Simulation summary

Sr₂Ca(BO₃)₂ (C2/c, monoclinic); r2SCAN; volume per atom: 13 Å3/atom
Pr₄InGe₃ (Pmm2, orthorhombic); r2SCAN; volume per atom: 27 Å3/atom
Ti₅As₃ (Pnma, orthorhombic); r2SCAN; volume per atom: 16 Å3/atom
Fe6Ge2B (P-62m); r2SCAN; volume per atom: 11 Å3/atom
CaY2Se2S2 (P2/m); r2SCAN+rVV10; volume per atom: 27 Å3/atom
Ba₃In₂O₅F₂ (I4/mmm, tetragonal); r2SCAN; volume per atom: 17 Å3/atom
K2NaGaAs2 (Ibam); r2SCANh; volume per atom: 27 Å3/atom [lab value: volume = 27.31 Å³/atom (diffraction)]
skutterudite BaFe₄Sb₁₂; r2SCAN; volume per atom: 23 Å3/atom
Cu₃HfTe₄ (P4̄3m, cubic); r2SCAN+rVV10; volume per atom: 26 Å3/atom
ordered Mg₀.₇₅Cd₀.₂₅O (Cmmm, orthorhombic); HSE06; volume per atom: 10 Å3/atom
UIrSi (Pnma, orthorhombic); r2SCAN; volume per atom: 18 Å3/atom
HgPt₃O₆ (Cmmm, orthorhombic); r2SCANh; volume per atom: 12 Å3/atom
K₂CuNbS₄ (Fddd, orthorhombic); r2SCAN+rVV10; volume per atom: 26 Å3/atom [lab value: volume = 26.50 Å³/atom (diffraction)]
ZnInAsTe (Pmm2, orthorhombic); HSE06; volume per atom: 29 Å3/atom
As₁₆S₁₇ (P1, triclinic); r2SCAN+rVV10; volume per atom: 26 Å3/atom
LiSc₃S₄ (Cmmm, orthorhombic); r2SCAN; volume per atom: 18 Å3/atom